{"formula": "hafnium bismuth sulfide Hf2BiS", "sg": "P-3m1", "xc": "r2SCAN+rVV10", "cell volume per atom [Å³ per atom]": 21.9}
{"formula": "NbNiSn", "sg": "F-43m", "xc": "r2SCAN", "cell volume per atom [Å³ per atom]": 17.8}
{"formula": "LiBO2", "sg": "Cmc21", "xc": "r2SCAN+rVV10", "cell volume per atom [Å³ per atom]": 9.3, "experiment": "LiBO2 (P21/c): volume 9.26 Å³/atom (diffraction)"}
{"formula": "Zr13Co8Au6Sn13", "sg": "R3", "xc": "r2SCAN", "cell volume per atom [Å³ per atom]": 20.1}
{"formula": "MoNS", "sg": "R-3m", "xc": "r2SCAN+rVV10", "cell volume per atom [Å³ per atom]": 14.7}
{"formula": "BaTaO2(OH)3", "sg": "P1", "xc": "r2SCAN+rVV10", "cell volume per atom [Å³ per atom]": 10.7}
{"formula": "potassium copper silver carbide K2CuAgC4", "sg": "P42/mnm", "xc": "r2SCAN", "cell volume per atom [Å³ per atom]": 23.5}
{"formula": "intermetallic Ti2Ni5Pt", "sg": "Cmcm", "xc": "r2SCAN", "cell volume per atom [Å³ per atom]": 12.1}
{"formula": "Be(HF2)F", "sg": "P212121", "xc": "PBE", "cell volume per atom [Å³ per atom]": 14.8}
{"formula": "intermetallic GdAu2In", "sg": "Fm-3m", "xc": "r2SCAN", "cell volume per atom [Å³ per atom]": 21.4, "experiment": "volume 20.89 Å³/atom (diffraction)"}
{"formula": "intermetallic Ba2Cd17", "sg": "R-3m", "xc": "r2SCAN", "cell volume per atom [Å³ per atom]": 24.2}
{"formula": "Ba2(ClO4)Cl3", "sg": "Pmn21", "xc": "r2SCAN", "cell volume per atom [Å³ per atom]": 22.1}
{"formula": "Al3NSO6", "sg": "R3m", "xc": "r2SCAN", "cell volume per atom [Å³ per atom]": 10.2}
{"formula": "Cs2BaGe4", "sg": "I-42m", "xc": "r2SCAN", "cell volume per atom [Å³ per atom]": 40.1}
{"formula": "potassium iron phosphide KFe2P2", "sg": "I4/mmm", "xc": "r2SCAN", "cell volume per atom [Å³ per atom]": 19.6}
{"formula": "ordered Cs0.5Na0.5Sn", "sg": "C2/c", "xc": "PBE", "cell volume per atom [Å³ per atom]": 43.9}
{"formula": "intermetallic PtAu", "sg": "P4/mmm", "xc": "r2SCAN", "cell volume per atom [Å³ per atom]": 16.4}
{"formula": "YPdIn", "sg": "Pnma", "xc": "PBE", "cell volume per atom [Å³ per atom]": 22.3}
{"formula": "NaAlSiS4", "sg": "I-4", "xc": "HSEsol", "cell volume per atom [Å³ per atom]": 23.6}
{"formula": "V2O5", "sg": "Cmm2", "xc": "r2SCAN", "cell volume per atom [Å³ per atom]": 12.5, "experiment": "V2O5 (Pmmn): volume 12.65 Å³/atom (diffraction)"}
{"formula": "LuHfAs2", "sg": "P-4m2", "case": "no spin", "xc": "r2SCAN", "cell volume per atom [Å³ per atom]": 28.7}
{"formula": "sodium silver bromide Na2AgBr3", "sg": "P4/nmm", "xc": "optB86b-vdW", "cell volume per atom [Å³ per atom]": 25.3}
{"formula": "cesium cobalt iron oxide Cs3CoFeO5", "sg": "Pm", "xc": "PBE+U", "cell volume per atom [Å³ per atom]": 22.6}
{"formula": "lithium titanium sulfide Li2TiS3", "sg": "C2/m", "xc": "r2SCAN+rVV10", "cell volume per atom [Å³ per atom]": 16.2}
{"formula": "lutetium manganese cobalt silicide Lu3Mn2CoSi3", "sg": "P4/nmm", "xc": "r2SCAN", "cell volume per atom [Å³ per atom]": 17.3}
{"formula": "Cu3ScS3", "sg": "P-31m", "xc": "r2SCAN", "cell volume per atom [Å³ per atom]": 16.2}
{"formula": "sodium zinc aluminum sulfide NaZn2AlS4", "sg": "I-42m", "xc": "r2SCAN", "cell volume per atom [Å³ per atom]": 21.1}
{"formula": "barium iron oxide BaFeO2", "sg": "Fmm2", "xc": "r2SCAN+U", "cell volume per atom [Å³ per atom]": 16.8}
{"formula": "Rb2AuI", "sg": "P-6m2", "xc": "PBE", "cell volume per atom [Å³ per atom]": 61.1}
{"formula": "LaPt2", "sg": "Cmmm", "xc": "PBE", "cell volume per atom [Å³ per atom]": 23.2, "experiment": "LaPt2 (Fd-3m): volume 19.43 Å³/atom (diffraction)"}
{"formula": "Eu2CuGaSn2", "sg": "P3m1", "xc": "r2SCAN+rVV10", "cell volume per atom [Å³ per atom]": 24.5}
{"formula": "silver platinum oxide Ag2Pt2O7", "sg": "Fd-3m", "xc": "r2SCAN", "cell volume per atom [Å³ per atom]": 11.5}